When ZnO (P63mc) is measured, the ionisation energy is 7.3 eV (n-type, depends on adsorbed gases). Calculations on the (001) surface plane of B1 ZnO (13.0-Å-thick slab) with PBE+D3 yield an ionization potential of 5.20 eV.
Calculations on a (110) film of AlAs (about 8 Å thick, with P for the outermost As) with rVV10 yield an ionization potential of 5.63 eV.
Experiment gives TiO2 (P42/mnm) an ionisation energy of 7.36 eV (single crystal, (001) face, photoelectron spectroscopy). Calculations on the (101) surface of rutile TiO2 in P42/mnm (7.5 Å film) with hybrid DFT (HSE06) yield an ionization potential of 7.49 eV.
With LAK, we obtain for the (010) surface plane of orthorhombic Cd3SeTe2 in Imm2 (20.2-Å-thick slab) an ionization potential of 5.58 eV.
With rev-vdW-DF2, we obtain for a sheet of AuTlI4 in P21/c (2 layers) an ionization potential of 5.99 eV.
With DFT (LDA), we obtain for a (110)-oriented film of GaN (thickness ≈ 10 Å) an ionization potential of 6.16 eV.
With PBE+D3(BJ), we obtain for the (0001) surface of beta-Si3N4 in P63/m (4.4 Å film) an ionization potential of 5.77 eV.
Calculations on a (11-20) film of CdHgS2 (about 8 Å thick ({110} on the underlying cubic axes), with Te for the outermost S) with DFT (PBE) yield an ionization potential of 4.85 eV.
Calculations on the (10-11) surface plane of trigonal BaCd2P2 in P-3m1 (10.3-Å-thick slab) with DFT (r2SCAN) yield an ionization potential of 3.76 eV.
Calculations on a sheet of GeSb2Se2Te2 in R3m (1 layer) with r²SCAN+rVV10 (remark: doubtful) yield an ionization potential of 5.92 eV.
Calculations on the (100) surface plane of orthorhombic In2Al3P4As in Imm2 (6.0-Å-thick slab) with HSE06@PBE yield an ionization potential of 5.85 eV.
Calculations on the (010) surface plane of orthorhombic Pb2ZrTiO6 in Amm2 (8.0-Å-thick slab) with DFT (PBEsol) yield an ionization potential of 5.45 eV.
Calculations on the (11-20) surface plane of rhombohedral Cd5S3SeTe in R3m (8.5-Å-thick slab) with hybrid DFT (HSE06) yield an ionization potential of 6.15 eV.
With DFT (PBEsol), we obtain for the (110) surface plane of chalcopyrite CuInTe2 (4.4-Å-thick slab) an ionization potential of 4.84 eV.
With DFT (r2SCAN), we obtain for the (101) surface plane of defect stannite ZnGa2S4 (9.3-Å-thick slab) an ionization potential of 6.56 eV.
With DFT (PBEsol), we obtain for the (010) surface plane of monoclinic In2GaAsP2 in Cc (12.3-Å-thick slab) an ionization potential of 5.14 eV.
With DFT (PBE), we obtain for the (11-20) surface plane of rhombohedral Li2TaNbO6 in R-3 (5.2-Å-thick slab) (remark: doubtful: the cells may differ in a second way, such as a distortion that only some of them made, so their differences needn't come from the stated change) an ionization potential of 6.64 eV.
With r²SCAN+D3(BJ), we obtain for the (010) surface plane of monoclinic SnGeSiN4 in P2_1/m (7.8-Å-thick slab) an ionization potential of 5.87 eV.
With DFT (PBE), we obtain for a freestanding sheet of monoclinic NaLiNb2Br12 in Pc (2L) (remark: doubtful) an ionization potential of 6.60 eV.
Experiment gives GeSe (orthorhombic (GeS-type, Pnma)) an ionisation energy of 5.47 eV (photoemission). Calculations on a freestanding sheet of α-GeSe (2L) with DFT (LDA) yield an ionization potential of 4.45 eV.
Calculations on the (10-10) surface plane of hexagonal MgCd2Se3 in P6_3mc (3.8-Å-thick slab) with revPBE yield an ionization potential of 5.59 eV.
With MS2, we obtain for a freestanding sheet of 1T-HfSe2 in P-3m1 (2L) an ionization potential of 5.70 eV.
With DFT (PBEsol), we obtain for the (11-20) surface plane of rhombohedral MgCd3S2Te2 in R3m (8.7-Å-thick slab) an ionization potential of 5.62 eV.
Calculations on the (11-20) surface of delafossite AgAlO2 in R-3m (5.8 Å film) with HSE06@PBE yield an ionization potential of 6.25 eV.